## monoclinic P$_2$W(100) surface, 11.1 Å film
GGA-PBEsol results
density of electronic states g(E) within roughly 0.2 eV on either side of the Fermi level: 0.430 states/eV per atom

## P$_2$Se$_4$Zr$_5$ (C2/m), lead on the zirconium site (Pb$_{\mathrm{Zr}}$) (site 1 of 3), 1 in 15
HSE06+D3(BJ) results
density of electronic states g(E) within roughly 0.4 eV on either side of the Fermi level: 0.323 states/eV per atom

## C$_2$Ge$_3$Si$_3$ (Pmm2)
TM results
density of electronic states g(E) within roughly 0.4 eV on either side of the Fermi level: 0.074 states/eV per atom

## Al$_4$Au$_8$Y (C2/m)
r²SCAN results
density of electronic states g(E) within roughly 0.4 eV on either side of the Fermi level: 0.323 states/eV per atom

## Co$_2$Gd$_2$Pb$_5$Si (Amm2)
GGA-PBEsol results
Poisson's ratio from the Hill-averaged bulk and shear moduli: 0.388
longitudinal sound speed in the polycrystalline material: 2.996 km/s
transverse sound velocity v$_t$ of the polycrystalline aggregate: 1.284 km/s
Θ$_D$ (elastic): 151.3 K

## AsTeU(100) surface (P4/nmm), 4.1 Å film
SCAN+rVV10 results
total magnetic moment per atom: 0.3 μB/atom

## K5LiSbAs (R3m)
MACE-MPA-0 (machine-learned potential) results
ΔE$_f$: -0.4 eV/atom

## ScAlN2 (P2/m), neutral H interstitial, 24-atom cell, from the pure elements
r²SCAN-L results
remark: doubtful: it includes the strain energy of another functional's geometry
defect formation energy: 2.1 eV

## AuBr$_5$K$_2$ (C2/m)
HSE results
mean nearest-neighbour distance of Br: 2.604 Å

## TlCdZrF7 (Cmcm), neutral Tl-on-Zr antisite, 40-atom cell, from the pure elements
HSE results
remark: doubtful: it includes the strain energy of another functional's geometry
defect formation energy: 12.9 eV

## Ag8As (I4/mmm), Zn substituting for Ag (next to 11 Ag and 1 As), 1 in 24
GGA-PBEsol results
density of electronic states g(E) within roughly 0.4 eV on either side of the Fermi level: 0.304 states/eV per atom

## Cu2CdSiS4 (Pmn21)
r²SCAN+D3(BJ) results
theoretical max. energy gap near E$_F$: 1.512 eV
theoretical HOMO-LUMO gap: 1.512 eV
experiment: band gap = 2.52 eV (powder, UV/Vis/NIR diffuse reflectance)

## Ag$_7$Cu$_2$(001) surface (P$\bar{1}$), 12.0 Å film
MACE-MPA-0 (machine-learned potential) results
surface formation energy: 1.0 J m-2

## cubic perovskite BaNbO$_3$, cesium on the barium site (Cs$_{\mathrm{Ba}}$), 1 in 8
optPBE-vdW results
remark: doubtful: it includes the strain energy of another functional's geometry
substitution energy E$_{sub}$: 1.9 eV

## AlAs$_3$Ga$_5$Sb$_3$ (Cm), neutral gallium monovacancy (V$_{\mathrm{Ga}}$) (site 4 of 5), 36-atom cell, from the pure elements
PET-MAD-S 1.6+D3(BJ) (machine-learned potential) results
defect formation energy: 2.8 eV

## AuC$_2$CuV$_4$ (P$\bar{6}$m2)
r²SCAN results
unit-cell edge length a: 2.902 Å
cell parameter along the c axis: 13.00 Å
density: 8.555 g/cc
mean nearest-neighbour (NN) spacing: 2.182 Å
shortest nearest-neighbor distance: 1.997 Å

## Mg2Zn3Te5 (I-4m2), (100) surface, 6.6 Å film
HSE12 results
theoretical band gap: 2.7 eV

## Al$_2$NiO$_4$ spinel, zinc on the aluminum site (Zn$_{\mathrm{Al}}$), 1 in 16
optB88-vdW results
remark: doubtful: it includes the strain energy of another functional's geometry
substitution energy E$_{sub}$: 4.3 eV

## Mo$_4$SSe$_5$Te$_2$ (P1), neutral antisite sulfur on the molybdenum sublattice (S$_{\mathrm{Mo}}$) (site 1 of 4), 24-atom cell, from the pure elements
r²SCAN+SOC results
remark: doubtful: it includes the strain energy of another functional's geometry
defect formation energy: 5.0 eV

## CsMnBr3 (P63/mmc)
GGA-PBEsol results
remark: not the ground state
largest single-site spin moment (m$_{max}$): 4.369 μ_B
MAE (positive for easy axis): -0.027 meV/atom
magnetocrystalline anisotropy constant K (K > 0 for an easy axis): -0.139 MJ/m³
orbital magnetic moment of the most magnetic element: 0.012 μ_B
experiment: ordered moment = 3.5 μB (CsNiCl3 type, for Mn, 4.5 K)

## AlGaSSe$_2$ (Cc)
r²SCAN results
density: 3.920 g/cc
mean nearest-neighbour (NN) spacing: 2.288 Å
unit-cell edge length a: 6.756 Å
cell parameter along the b axis: 11.39 Å
cell parameter along the c axis: 6.758 Å
lattice parameter β (conventional cell): 111.0 deg

## CoMn$_2$V$_3$ (P4/mmm)
r²SCAN results
remark: doubtful: it includes the strain energy of another functional's geometry
ΔE$_f$: -0.1 eV/atom

## GeMoPt$_2$Si$_2$, thin film exposing the (010) face, about 9 Å thick (on the ordered crystal's own axes), with Sn for the outermost Si
MS-PBEl results
density of electronic states g(E) within roughly 0.2 eV on either side of the Fermi level: 0.844 states/eV per atom

## CaIn$_4$Ni(110) surface (Cmcm), 8.5 Å film
HSE results
density of electronic states g(E) within roughly 0.2 eV on either side of the Fermi level: 0.477 states/eV per atom

## AsC$_2$SbZr$_4$ (P$\bar{6}$m2), zinc on the arsenic site (Zn$_{\mathrm{As}}$), 1 in 4
r²SCAN-L results
density of electronic states g(E) within roughly 0.4 eV on either side of the Fermi level: 0.500 states/eV per atom

## PtSSe$_3$Sn (Cm), 2D slab, 2 layers
HSE06+D3 results
theoretical band gap: 1.4 eV

## Ag$_4$AlIn$_3$Se$_8$ (C2)
r²SCAN results
hole conductivity effective mass (directional harmonic mean): 0.267 m_0
mixing energy relative to AgInSe$_2$ and AgAlSe$_2$ in the I$\bar{4}$2d structure: 3.813 meV/atom

## Cd$_4$S$_4$SeSn(11$\bar{2}$0) surface (R3m), 5.8 Å film
r²SCAN results
remark: doubtful: the cell's symmetry or starting geometry may have kept it from a lower structure
ionisation energy: 4.8 eV

## LaRh2 (P63/mmc), (10-10) surface, 9.3 Å film
rev-vdW-DF2 results
work function Φ: 3.0 eV

## Si$_5$Sn$_2$ (P1)
r²SCAN results
unit-cell edge length a: 4.048 Å
cell parameter along the b axis: 9.117 Å
cell parameter along the c axis: 10.00 Å

## S$_6$Se$_4$Sn$_5$ (Cm), indium on the tin site (In$_{\mathrm{Sn}}$) (next to 6 S), 1 in 10
rVV10 results
remark: doubtful: it relaxed to a cell whose proportions differ from the given one's by over 8%
substitution energy E$_{sub}$: 0.3 eV

## Au$_4$BaSr (P6/mmm), neutral gold monovacancy (V$_{\mathrm{Au}}$), 24-atom cell
rMS-RPBEl results
density of electronic states g(E) within roughly 0.4 eV on either side of the Fermi level: 0.342 states/eV per atom